Computed values

HfPtSi in F-43m, no. 216 (at the lattice parameters of HfNiSi) was studied in PBEsol, where its theoretical band-gap energy equals 1.7 eV.
Within PBEsol, O3-NaRhO2 in R-3m, no. 166 is found to have a VRH shear modulus G of 69.66 GPa, a VRH-averaged elastic modulus E of 177.2 GPa, a C11 of 282.0 GPa, a C12 of 92.12 GPa and a C13 of 74.87 GPa.
MgZnO2 in P4/mmm was studied in PBEsol, where its compression modulus equals 174 GPa.
In experiments on CuAlSe2 (I-42d), the volume is 21.54 Å³/atom (diffraction). Within PBEsol, chalcopyrite CuAlSe2 is found to have an average volume per atom of 21 A^3/atom.
zinc-blende CdTe ((001) plane strained biaxially by +2.4%, remaining dimensions unchanged) was studied in PBEsol, where its avg. NN distance rNN equals 2.856 Å, its smallest first-neighbour distance of tellurium equals 2.856 Å and its longest Te–neighbour distance in the first coordination sphere equals 2.856 Å.
Experiment gives unstrained InP (zinc blende (B3), F-43m) a highest zone-centre phonon of 306.9 cm⁻¹ (confocal micro-Raman). Within PBEsol, zinc-blende InP in F-43m, no. 216 (+2% uniaxial deformation along [111], cell otherwise fixed) (remark: without LO-TO splitting) is found to have a highest Γ-point phonon frequency of 290 cm^-1.
Within PBEsol, TaNbGe in P3m1, no. 156 is found to have a ⟨ρλ⟩ (orientational average) of 13.58 10⁻¹⁶ Ω m², a (ρλ)_ab of 13.23 10⁻¹⁶ Ω m², a ρ × λ parallel to the c axis of 14.35 10⁻¹⁶ Ω m², a Poisson's ratio from the Hill-averaged bulk and shear moduli of 0.395, a longitudinal sound velocity vl (polycrystalline) of 4.507 km/s and a polycrystalline transverse sound velocity of 1.881 km/s.
Al2ScInN4 in R-3m was studied in PET-MAD-S 1.6 (machine-learned potential), where its average volume per atom equals 10 A^3/atom.